At the HSE06 level, PtGeO (Pca21) (remark: doubtful: it includes the strain energy of another functional's geometry) shows a formation energy of -0.88 eV/atom.

At the LDA level, orthorhombic Ru₃Cu (Pmm2, No. 25) (remark: doubtful: it includes the strain energy of another functional's geometry) shows a formation energy of 0.27 eV/atom.

According to mBEEF, rhombohedral Zr₂PtNiSi₂ (R3m, No. 160) has a formation energy of -0.98 eV/atom.

At the PBEsol level, orthorhombic Ta₃W₂Mo (Cmmm, No. 65) shows a formation energy of -0.13 eV/atom.

Experiment gives YAs (Fm-3m) a formation enthalpy of -324 kJ/mol (298 K, thermochemical tables). At the r2SCAN level, CsCl-type YAs (Pm3̄m, No. 221) shows a formation energy of -1.25 eV/atom.

At the LDA level, Cd3ZnS3Te (P3m1) (remark: doubtful: it includes the strain energy of another functional's geometry) shows a formation energy of -0.56 eV/atom.

At the PBEsol level, tetragonal Ca₂FeIr₄Ge₃ (P4̄m2, No. 115) shows a formation energy of -0.52 eV/atom.

At the rev-vdW-DF2 level, Ti4S6SeTe (P3m1) shows a formation energy of -1.34 eV/atom.

At the r2SCAN level, orthorhombic ordered In₀.₈Al₀.₂P₀.₂As₀.₈ (Imm2, No. 44) shows a formation energy of -0.43 eV/atom.

At the rVV10 level, monoclinic C₅FeTe₅ (C2/c, No. 15) shows a formation energy of 1.27 eV/atom.

At the HSE06+D3(BJ) level, trigonal Ge₃S₅Te (P3m1, No. 156) (remark: doubtful: it includes the strain energy of another functional's geometry) shows a formation energy of -0.27 eV/atom.

At the r2SCAN level, Be2STe (I-42d) shows a formation energy of -0.78 eV/atom.

According to PBEsol, tetragonal Ba₂LuO₃F (P4/nmm, No. 129) has a formation energy of -3.24 eV/atom.

At the PET-MAD-S 1.6 (machine-learned potential) level, orthorhombic Ti₁₅Cd₆Bi₂As (Fmmm, No. 69) shows a formation energy of -0.14 eV/atom.

At the r2SCAN level, tetragonal BaAg₂SbSi (I4mm, No. 107) shows a formation energy of -0.44 eV/atom.

At the HSE06 level, orthorhombic Rh₂Cu₇ (Fmmm, No. 69) shows a formation energy of 0.03 eV/atom.

According to rev-vdW-DF2, monoclinic HfGe₂SSe₅ (Cm, No. 8) has a formation energy of -0.50 eV/atom.

At the r2SCAN+rVV10 level, trigonal Sc₂MgGeO₅ (P3m1, No. 156) shows a formation energy of -2.85 eV/atom.

At the PET-OMat-S (machine-learned potential) level, cubic CrPd₁₂ (Im3̄, No. 204) (remark: not the ground state) shows a formation energy of 0.02 eV/atom.

At the rVV10 level, triclinic C₁₂H₈N₂Te₄ (P1̄, No. 2) shows a formation energy of 0.19 eV/atom.

According to SCAN+rVV10, rhombohedral PbCdSSe (R3̄m, No. 166) (remark: doubtful: it includes the strain energy of another functional's geometry) has a formation energy of -0.61 eV/atom.

At the SevenNet-l3i5 (machine-learned potential) level, orthorhombic In₂B₃N₄As (Imm2, No. 44) (remark: doubtful: it includes the strain energy of another functional's geometry) shows a formation energy of -0.10 eV/atom.

According to r2SCAN+SOC, tetragonal Ir₄Cd₃Si (I4/mmm, No. 139) has a formation energy of 0.07 eV/atom.

According to PET-MAD-S 1.6 (machine-learned potential), monoclinic Li₂Ge₂S₃ (C2/m, No. 12) has a formation energy of -0.75 eV/atom.

At the PET-OMat-S (machine-learned potential) level, CdScAu (P-62m) shows a formation energy of -0.57 eV/atom.

At the PBEsol level, Pd2AuTl (Pm-3m) shows a formation energy of -0.14 eV/atom.

According to PET-OMat-S (machine-learned potential), trigonal LaCu₃As₂ (P3̄m1, No. 164) has a formation energy of -0.51 eV/atom.

According to LDA, tetragonal LiAgAlGaS₄ (I4̄, No. 82) has a formation energy of -0.99 eV/atom.

According to r2SCAN, orthorhombic Bi₂S₂Te (Immm, No. 71) has a formation energy of -0.30 eV/atom.

At the RPA@r2SCAN level, tetragonal Nb₂Rh₃ (I4/mmm, No. 139) (remark: doubtful: it includes the strain energy of another functional's geometry) shows a formation energy of -0.38 eV/atom.

At the LAK level, triclinic TlIBr₆ (P1̄, No. 2) (remark: doubtful: it includes the strain energy of another functional's geometry) shows a formation energy of -0.54 eV/atom.

According to HSE06, CdSnCl6 (R-3) (remark: doubtful: it includes the strain energy of another functional's geometry) has a formation energy of -1.00 eV/atom.